DFT results

Formula  Space group  System  Method  Remark  Result  experimental value
SiGe  P-3m1  -  SCAN  -  V/N 21.3 A^3/atom  -
2H-copper aluminum oxide  -  +2% equibiaxial strain in (11-20)  DFT-r2SCAN  without LO-TO splitting  highest phonon wavenumber at q = 0 (without LO–TO splitting) 835 cm⁻¹  unstrained CuAlO2 (delafossite 3R, R-3m): highest zone-centre phonon 773 cm⁻¹ (powder, 300 K, Raman spectroscopy)
orthorhombic Ge2Pb3Sn  Imm2  -  DFT (LDA)  without LO-TO splitting  highest phonon wavenumber at q = 0 (without LO–TO splitting) 213 cm⁻¹  -
monoclinic Al2InN4Sc  C2/m  -  evGW@r²SCAN  -  calculated E_g 3.76 eV  -